{"compound": "MoIn2O6", "space_group": "I-42m, tetragonal", "method": "r2SCAN", "lattice parameter a [angstrom]": 3.972, "c lattice constant [angstrom]": 14.76, "crystallographic density Dx [g/cm^3]": 6.013, "average nearest-neighbor distance [angstrom]": 1.956}
{"compound": "Ge5SSe3Te", "space_group": "R3m", "system": "at 8 GPa", "method": "PBEsol", "lattice parameter a [angstrom]": 3.827, "c lattice constant [angstrom]": 46.64, "crystallographic density Dx [g/cm^3]": 6.398, "average nearest-neighbor distance [angstrom]": 2.679, "minimum first-shell distance around S [angstrom]": 2.608, "longest S–neighbour distance in the first coordination sphere [angstrom]": 2.616}
{"compound": "Sn4Ag3Ni5Zr4", "space_group": "P-43m, cubic", "method": "r2SCAN", "lattice parameter a [angstrom]": 6.472, "crystallographic density Dx [g/cm^3]": 8.925, "average nearest-neighbor distance [angstrom]": 2.752}
{"compound": "GeMg4O5", "space_group": "I4/mmm, tetragonal", "system": "pressure: 15 GPa", "method": "r2SCAN", "lattice parameter a [angstrom]": 2.984, "c lattice constant [angstrom]": 21.12, "crystallographic density Dx [g/cm^3]": 4.412, "average nearest-neighbor distance [angstrom]": 2.035, "minimum first-shell distance around Mg [angstrom]": 2.004, "longest Mg–neighbour distance in the first coordination sphere [angstrom]": 2.219}
{"compound": "CdAg2SiSe4", "space_group": "I-42m, tetragonal", "method": "PBEsol", "lattice parameter a [angstrom]": 5.812, "c lattice constant [angstrom]": 11.85, "crystallographic density Dx [g/cm^3]": 5.579, "average nearest-neighbor distance [angstrom]": 2.421}
{"compound": "Co2RhSc3", "space_group": "P4/mmm, tetragonal", "method": "PBEsol", "lattice parameter a [angstrom]": 3.119, "c lattice constant [angstrom]": 9.325, "crystallographic density Dx [g/cm^3]": 6.510, "average nearest-neighbor distance [angstrom]": 2.685}
{"compound": "Sb2SSe2", "space_group": "R3m, rhombohedral", "method": "r2SCAN+D3(BJ)", "lattice parameter a [angstrom]": 3.980, "c lattice constant [angstrom]": 28.57, "crystallographic density Dx [g/cm^3]": 5.511, "average nearest-neighbor distance [angstrom]": 2.777}
{"compound": "PdNi7Si8", "space_group": "Cm", "method": "r2SCAN", "lattice parameter a [angstrom]": 11.31, "b lattice parameter [angstrom]": 6.666, "c lattice constant [angstrom]": 5.217, "crystallographic density Dx [g/cm^3]": 6.268, "average nearest-neighbor distance [angstrom]": 2.281, "β (conventional cell) [deg]": 90.11}
{"compound": "InCdZn6Ca8", "space_group": "Cmmm, orthorhombic", "method": "r2SCAN", "remark": "doubtful: the k-mesh, or the interpolation on it, may be too coarse", "lattice parameter a [angstrom]": 7.444, "b lattice parameter [angstrom]": 14.89, "c lattice constant [angstrom]": 7.335}
{"compound": "AsP3", "space_group": "R3m, rhombohedral", "system": "-2.25% biaxial strain parallel to (0001)", "method": "r2SCAN+D3(BJ)", "lattice parameter a [angstrom]": 3.355, "c lattice constant [angstrom]": 27.71, "crystallographic density Dx [g/cm^3]": 3.096, "average nearest-neighbor distance [angstrom]": 2.309, "minimum first-shell distance around P [angstrom]": 2.276, "longest P–neighbour distance in the first coordination sphere [angstrom]": 2.341}
{"compound": "TiSn3S4Se4", "space_group": "Pm", "method": "r2SCAN+rVV10", "lattice parameter a [angstrom]": 6.451, "b lattice parameter [angstrom]": 3.682, "c lattice constant [angstrom]": 12.18, "crystallographic density Dx [g/cm^3]": 4.868, "average nearest-neighbor distance [angstrom]": 2.572, "β (conventional cell) [deg]": 90.36}
{"compound": "ordered Zr0.75Ti0.25O2", "space_group": "P-43m, cubic", "system": "pressure: 7.5 GPa", "method": "HSE06", "lattice parameter a [angstrom]": 5.012, "crystallographic density Dx [g/cm^3]": 5.928, "average nearest-neighbor distance [angstrom]": 1.980, "minimum first-shell distance around O [angstrom]": 1.843, "longest O–neighbour distance in the first coordination sphere [angstrom]": 2.078, "change in cell volume [%]": -2.991}
{"compound": "ZnHf8", "space_group": "I4/mmm, tetragonal", "system": "pressure: 1 GPa", "method": "r2SCAN", "lattice parameter a [angstrom]": 9.393, "c lattice constant [angstrom]": 4.303, "crystallographic density Dx [g/cm^3]": 13.06, "average nearest-neighbor distance [angstrom]": 3.083, "minimum first-shell distance around Zn [angstrom]": 3.079, "longest Zn–neighbour distance in the first coordination sphere [angstrom]": 3.129}
{"compound": "Sc2GeSe4", "space_group": "Fd-3m", "method": "r2SCAN", "lattice parameter a [angstrom]": 11.31, "crystallographic density Dx [g/cm^3]": 4.388, "average nearest-neighbor distance [angstrom]": 2.667}
{"compound": "Sn3Pb4S2Te5", "space_group": "Cm, monoclinic", "method": "PBEsol", "lattice parameter a [angstrom]": 19.21, "b lattice parameter [angstrom]": 4.403, "c lattice constant [angstrom]": 10.78, "crystallographic density Dx [g/cm^3]": 7.425, "average nearest-neighbor distance [angstrom]": 2.997, "β (conventional cell) [deg]": 112.2}
{"compound": "AlAg3La2", "space_group": "Fmmm, orthorhombic", "method": "r2SCAN", "lattice parameter a [angstrom]": 7.393, "b lattice parameter [angstrom]": 9.545, "c lattice constant [angstrom]": 16.67, "crystallographic density Dx [g/cm^3]": 7.098, "average nearest-neighbor distance [angstrom]": 2.890, "minimum first-shell distance around Ag [angstrom]": 2.671}
{"compound": "CrCsS2", "space_group": "Immm, orthorhombic", "system": "FM", "method": "r2SCAN", "lattice parameter a [angstrom]": 5.821, "b lattice parameter [angstrom]": 7.182, "c lattice constant [angstrom]": 11.86, "crystallographic density Dx [g/cm^3]": 3.336, "average nearest-neighbor distance [angstrom]": 2.596}
{"compound": "PbGe4SiN8", "space_group": "I-4, tetragonal", "system": "uniaxial strain ε = -1.6% along [001]", "method": "HSE06", "lattice parameter a [angstrom]": 6.921, "c lattice constant [angstrom]": 6.850, "crystallographic density Dx [g/cm^3]": 6.457, "average nearest-neighbor distance [angstrom]": 1.813, "minimum first-shell distance around Ge [angstrom]": 1.798, "longest Ge–neighbour distance in the first coordination sphere [angstrom]": 1.911}
{"compound": "In8N4P2SbAs", "space_group": "Cm, monoclinic", "method": "r2SCAN", "lattice parameter a [angstrom]": 26.45, "b lattice parameter [angstrom]": 3.862, "c lattice constant [angstrom]": 6.750, "crystallographic density Dx [g/cm^3]": 5.963, "average nearest-neighbor distance [angstrom]": 2.323, "β (conventional cell) [deg]": 95.08}
{"compound": "SiF4", "space_group": "I-43m", "experiment": "a = 5.41 Å (128 K)", "method": "HSE06+D3", "remark": "doubtful: two programs disagree under rVV10", "lattice parameter a [angstrom]": 5.427}
{"compound": "C12H6Se6", "space_group": "C2/c, monoclinic", "experiment": "a = 24.64, b = 11.077, c = 5.64 Å (single crystal, 295.02 K, single-crystal X-ray diffraction, on the paper's own axes)", "method": "r2SCAN+D3(BJ)", "lattice parameter a [angstrom]": 23.98, "b lattice parameter [angstrom]": 10.57, "c lattice constant [angstrom]": 5.735, "crystallographic density Dx [g/cm^3]": 2.854, "average nearest-neighbor distance [angstrom]": 1.360, "β (conventional cell) [deg]": 93.05}
{"compound": "FeNi9Zn2", "space_group": "P4/mmm", "system": "-1% biaxial strain in the (001) plane", "method": "PBEsol", "lattice parameter a [angstrom]": 3.472, "c lattice constant [angstrom]": 10.64, "crystallographic density Dx [g/cm^3]": 9.256, "average nearest-neighbor distance [angstrom]": 2.450, "minimum first-shell distance around Ni [angstrom]": 2.444, "longest Ni–neighbour distance in the first coordination sphere [angstrom]": 2.514}
{"compound": "IrTi4Zr", "space_group": "C2/m, monoclinic", "system": "+2.25% biaxial strain parallel to (001)", "method": "r2SCAN", "lattice parameter a [angstrom]": 10.03, "b lattice parameter [angstrom]": 4.629, "c lattice constant [angstrom]": 5.567, "crystallographic density Dx [g/cm^3]": 7.407, "average nearest-neighbor distance [angstrom]": 2.670, "minimum first-shell distance around Zr [angstrom]": 2.783}
{"compound": "SnMgP2O8", "space_group": "C2/m, monoclinic", "system": "+1% biaxial strain parallel to (010)", "method": "r2SCAN", "lattice parameter a [angstrom]": 7.988, "b lattice parameter [angstrom]": 5.238, "c lattice constant [angstrom]": 6.604, "crystallographic density Dx [g/cm^3]": 4.003, "average nearest-neighbor distance [angstrom]": 1.605, "minimum first-shell distance around Mg [angstrom]": 1.962}
{"compound": "hexagonal close-packed Al", "method": "r2SCAN", "remark": "doubtful: the k-mesh, or the interpolation on it, may be too coarse", "lattice parameter a [angstrom]": 2.821, "average nearest-neighbor distance [angstrom]": 2.821, "minimum first-shell distance around Al [angstrom]": 2.821, "longest Al–neighbour distance in the first coordination sphere [angstrom]": 2.831}
{"compound": "K2NiF4-type ZrBa2O4", "experiment": "a = 4.205, c = 13.587 Å (diffraction)", "method": "HSE06", "lattice parameter a [angstrom]": 4.187, "c lattice constant [angstrom]": 13.42, "crystallographic density Dx [g/cm^3]": 6.069, "average nearest-neighbor distance [angstrom]": 2.249}
{"compound": "Zn2CdMg2S5", "space_group": "I-4m2, tetragonal", "method": "PBEsol", "lattice parameter a [angstrom]": 3.928, "c lattice constant [angstrom]": 28.00, "crystallographic density Dx [g/cm^3]": 3.476, "average nearest-neighbor distance [angstrom]": 2.395}
{"compound": "Ni5PtFeMn", "space_group": "Amm2, orthorhombic", "system": "uniaxial strain ε = +2% along [100]", "method": "PBEsol", "lattice parameter a [angstrom]": 3.632, "b lattice parameter [angstrom]": 7.111, "c lattice constant [angstrom]": 7.111, "crystallographic density Dx [g/cm^3]": 10.84, "average nearest-neighbor distance [angstrom]": 2.460, "minimum first-shell distance around Pt [angstrom]": 2.500}
{"compound": "PdIr4Nb5", "space_group": "P4/mmm, tetragonal", "method": "r2SCAN", "lattice parameter a [angstrom]": 2.852, "c lattice constant [angstrom]": 19.58, "crystallographic density Dx [g/cm^3]": 13.97, "average nearest-neighbor distance [angstrom]": 2.792, "minimum first-shell distance around Ir [angstrom]": 2.769, "longest Ir–neighbour distance in the first coordination sphere [angstrom]": 2.852}
{"compound": "WSe2", "space_group": "P-6m2, hexagonal", "system": "pressure: 2 GPa", "experiment": "WSe2 (hexagonal, P63/mmc) at ambient pressure: density = 9 g/cm³", "method": "r2SCAN+rVV10", "lattice parameter a [angstrom]": 3.283, "c lattice constant [angstrom]": 19.76, "crystallographic density Dx [g/cm^3]": 9.231, "average nearest-neighbor distance [angstrom]": 2.527, "minimum first-shell distance around W [angstrom]": 2.526, "longest W–neighbour distance in the first coordination sphere [angstrom]": 2.527}
{"compound": "ordered Y2Se0.5Te2.5", "space_group": "C2/m, monoclinic", "system": "-2.4% biaxial strain parallel to (010)", "method": "r2SCAN", "lattice parameter a [angstrom]": 18.37, "b lattice parameter [angstrom]": 4.362, "c lattice constant [angstrom]": 8.472, "crystallographic density Dx [g/cm^3]": 5.407, "average nearest-neighbor distance [angstrom]": 2.974, "minimum first-shell distance around Se [angstrom]": 3.013}
{"compound": "In2AgMnTe4", "space_group": "I-42m, tetragonal", "system": "+1.5% biaxial strain parallel to (001)", "method": "PBEsol", "lattice parameter a [angstrom]": 6.583, "c lattice constant [angstrom]": 12.24, "crystallographic density Dx [g/cm^3]": 5.654, "average nearest-neighbor distance [angstrom]": 2.714, "minimum first-shell distance around In [angstrom]": 2.877, "longest In–neighbour distance in the first coordination sphere [angstrom]": 2.877}